CePt3B (P4mm): theory against experiment

Bulk modulus
- calculated, DFT-PBE: 174 GPa
- calculated, DFT-r2SCAN: 177 GPa
- lab: 155 GPa (synchrotron powder XRD in a diamond anvil cell with He)

Band gap
- calculated, DFT-PBE: 0.00 eV
- calculated, DFT-r2SCAN: 0.00 eV
- lab: 0 eV (a metal, no gap)